DFT results

When Co2IrAl3 (P-3m1) is calculated with DFT-LDA (remark: doubtful), the mean density of states in a window of roughly ±0.4 eV centred on EF is 0.368 states/eV per atom.
We ran LAK on CrMo3 (Fm-3m) and found that its mean density of states in a window of roughly ±0.4 eV centred on EF is 0.584 states/eV per atom and its ΔH_mix from the Im-3m end members Cr and Mo is 61.65 meV/atom.
When YZn (R-3m) is calculated with DFT-LDA, the mean density of states in a window of roughly ±0.4 eV centred on EF is 0.921 states/eV per atom.
When RuOs3Al4 (Im-3m) is calculated with GGA-PBEsol, the mean density of states in a window of roughly ±0.4 eV centred on EF is 0.687 states/eV per atom, the isotropic shear modulus μ (Hill approximation) is 123.5 GPa, the Young's modulus (Voigt–Reuss–Hill average) is 317.6 GPa, the highest Gamma-point phonon wavenumber of the calculated cell is 368.3 cm-1, the ΔH_mix relative to OsAl (Pm-3m) and RuAl (Pm-3m) is 1.640 meV/atom and the polycrystalline Poisson's ratio ν (Hill average) is 0.286.
In the lab, Na (Im-3m) shows a shear modulus of 2.1 GPa (Voigt-Reuss-Hill average of measured elastic constants), a Young's modulus of 6.8 GPa (bcc), a C11 of 7.69 GPa (bcc, single crystal, 299 K), a C12 of 6.33 GPa (single crystal, 298 K) and a C44 of 4.19 GPa (single crystal, 299 K, adiabatic). We ran GGA-PBE on Na (Im-3m) and found that its mean density of states in a window of roughly ±0.4 eV centred on EF is 0.473 states/eV per atom, its isotropic shear modulus μ (Hill approximation) is 2.70 GPa, its Young's modulus (Voigt–Reuss–Hill average) is 7.26 GPa, its elastic stiffness constant C11 is 8.67 GPa, its elastic stiffness constant C12 is 7.32 GPa and its elastic stiffness constant C44 is 6.14 GPa.
We ran WC on ZrTaC2 (P4/mmm) (remark: doubtful) and found that its mean density of states in a window of roughly ±0.4 eV centred on EF is 0.286 states/eV per atom.
We ran GGA-PBE on rock-salt InN (remark: doubtful) and found that its mean density of states in a window of roughly ±0.4 eV centred on EF is 0.028 states/eV per atom.
When CsCl-type SiRu (Pm-3m) is calculated with GGA-PBE, the mean density of states in a window of roughly ±0.4 eV centred on EF is 0.171 states/eV per atom.
We ran rSCAN on bcc Li and found that its mean density of states in a window of roughly ±0.4 eV centred on EF is 0.451 states/eV per atom.
When Cu (Fm-3m) is calculated with r²SCAN, the mean density of states in a window of roughly ±0.4 eV centred on EF is 0.303 states/eV per atom.
When PtAuCu6 (Fm-3m) is calculated with DFT-LDA, the mean density of states in a window of roughly ±0.4 eV centred on EF is 0.253 states/eV per atom.
We ran GGA-PBE on AlB2-type HfB2 and found that its mean density of states in a window of roughly ±0.4 eV centred on EF is 0.093 states/eV per atom.
We ran GGA-PBE on MgAl7 (P-6m2) and found that its mean density of states in a window of roughly ±0.4 eV centred on EF is 0.387 states/eV per atom.
We ran GGA-PBE on Mo (Im-3m) and found that its mean density of states in a window of roughly ±0.4 eV centred on EF is 0.653 states/eV per atom.
Measurements on Rh (Fm-3m) find a shear modulus of 150 GPa (fcc, 293 K), a Young's modulus of 379 GPa (293 K, low reliability), a C11 of 413 GPa (fcc, 300 K), a C12 of 194 GPa (single crystal) and a C44 of 184.1 GPa (single crystal, 300 K). When Rh (Fm-3m) is calculated with GGA-PBEsol, the mean density of states in a window of roughly ±0.4 eV centred on EF is 1.357 states/eV per atom, the isotropic shear modulus μ (Hill approximation) is 174.4 GPa, the Young's modulus (Voigt–Reuss–Hill average) is 437.7 GPa, the elastic stiffness constant C11 is 473.1 GPa, the elastic stiffness constant C12 is 209.5 GPa and the elastic stiffness constant C44 is 210.5 GPa.
When ScPbSe2 (P4/mmm) is calculated with LAK, the mean density of states in a window of roughly ±0.4 eV centred on EF is 0.587 states/eV per atom.
When Cr3Mo (Fm-3m) is calculated with GGA-PBEsol, the mean density of states in a window of roughly ±0.4 eV centred on EF is 0.751 states/eV per atom, the isotropic shear modulus μ (Hill approximation) is 123.3 GPa, the Young's modulus (Voigt–Reuss–Hill average) is 322.1 GPa, the highest Gamma-point phonon wavenumber of the calculated cell is 276.8 cm-1, the ΔH_mix from the Im-3m end members Cr and Mo is 64.15 meV/atom and the polycrystalline Poisson's ratio ν (Hill average) is 0.306.
We ran GGA-PBEsol on Al3Cu (Pm-3m) and found that its mean density of states in a window of roughly ±0.4 eV centred on EF is 0.358 states/eV per atom, its isotropic shear modulus μ (Hill approximation) is 39.45 GPa, its Young's modulus (Voigt–Reuss–Hill average) is 104.6 GPa, its highest Gamma-point phonon wavenumber of the calculated cell is 339.3 cm-1, its polycrystalline Poisson's ratio ν (Hill average) is 0.326 and its vL (polycrystal) is 6.132 km/s.
We ran rSCAN on CuPt (P4/mmm) (remark: doubtful) and found that its mean density of states in a window of roughly ±0.4 eV centred on EF is 0.760 states/eV per atom.
In experiments on Cr (Im-3m), the shear modulus is 115.4 GPa, the Young's modulus is 280 GPa (293 K), the C11 is 339.8 GPa (bcc, 298 K), the C12 is 67.8 GPa (single crystal, 300 K) and the C44 is 100.8 GPa (bcc, single crystal, 298 K, adiabatic). When Cr (Im-3m) is calculated with GGA-PBEsol, the mean density of states in a window of roughly ±0.4 eV centred on EF is 0.740 states/eV per atom, the isotropic shear modulus μ (Hill approximation) is 132.2 GPa, the Young's modulus (Voigt–Reuss–Hill average) is 343.4 GPa, the elastic stiffness constant C11 is 537.7 GPa, the elastic stiffness constant C12 is 157.5 GPa and the elastic stiffness constant C44 is 103.3 GPa.
We ran GGA-PBE on Hf3ZrC4 (Pm-3m) and found that its mean density of states in a window of roughly ±0.4 eV centred on EF is 0.148 states/eV per atom and its ΔH_mix relative to ZrC (Fm-3m) and HfC (Fm-3m) is 1.246 meV/atom.
When face-centered cubic Pd is calculated with r²SCAN+rVV10 (remark: doubtful), the mean density of states in a window of roughly ±0.4 eV centred on EF is 1.567 states/eV per atom.
We ran DFT-LDA on tetragonal TiH2 and found that its mean density of states in a window of roughly ±0.4 eV centred on EF is 0.379 states/eV per atom.
When TiAl (P-3m1) (4/4 SL) is calculated with DFT-LDA, the mean density of states in a window of roughly ±0.4 eV centred on EF is 0.871 states/eV per atom.